Crystal; Space group; Case; Functional; Remark; Result; experiment
ZrPtS4; P2/m, monoclinic; -; PBE+D3(BJ); -; average electron effective mass 0.46 m_e; -
NbW6; C2/m, monoclinic; (001) biaxial strain, ε = +3%; LAK; -; calculated electronic band gap 0.00 eV; -
YNbO4; P-4m2, tetragonal; -; AM05; -; calculated electronic band gap 1.69 eV; YNbO4 (C2/c): optical gap 4.3 eV (luminescence excitation spectrum)
Sn2ZrNbO6; R3m, rhombohedral; -; MACE-MPA-0 (machine-learned potential); -; bulk modulus 94 GPa; -
MoVB2; I4_1md, tetragonal; -; MACE-MPA-0 (machine-learned potential); without LO-TO splitting; highest optical phonon frequency at Γ 631 cm⁻¹; -
In2AgCu; P-6m2; -; PET-OMat-S (machine-learned potential); -; lowest zone-center optical phonon frequency (negative if imaginary) 44.79 cm⁻¹; -
Li3Cu; Pm-3m; -; WC; -; "Voigt-Reuss-Hill Poisson ratio ν_VRH 0.311; polycrystalline longitudinal sound velocity 4.458 km s⁻¹; v_t (polycrystal) 2.332 km s⁻¹; θ_D^el 317.5 K"; -
CdPtSe2; P-3m1, trigonal; constrained to the MnPtSe2 lattice; DFT-PBE; -; density of states N(E) averaged over approximately E_F ± 0.4 eV 0.540 states/eV per atom; -
galena (PbS); -; -; PET-OMat-S (machine-learned potential); -; mean atomic volume 27.0 Å3/atom; volume 25.86 Å³/atom (120 K, diffraction)
CdGeAs2; Amm2, orthorhombic; (001) biaxial strain, ε = +1%; DFT-PBE; -; "maximum distance from Ge to its first-shell neighbors 2.716 Å; (001) out-of-plane strain -1.231 %"; -
B2 RuSi; -; -4.5% strain along the [001] axis, no transverse cell relaxation; DFT-r2SCAN; doubtful; density of states N(E) averaged over approximately E_F ± 0.2 eV 0.099 states/eV per atom; -
zinc-blende InP; F-43m; +1% biaxial strain in the (001) plane, other dimensions held; HSE06@PBE; -; calculated electronic band gap 0.95 eV; unstrained InP (F-43m): band gap 1.34 eV (298 K)
Pb4C3Ge; P-43m, cubic; under uniaxial strain of -0.75% in the [110] direction; PET-MAD-S 1.6 (machine-learned potential); -; "ΔE vs. the undeformed cell 0.314 meV per atom; uniaxial stress σ (positive in tension) -0.651 GPa"; -
KAlZr2O6; Amm2, orthorhombic; -; SCAN; doubtful; harmonic mean of the directional hole effective masses 2.500 m_e; -
SrAs2O6; P-31m, trigonal; -; HSE06@PBE; -; calculated minimum direct band gap 5.603 eV; -
Al2AsBi; P3m1, trigonal; -; DFT-PBE; -; bulk modulus 49 GPa; -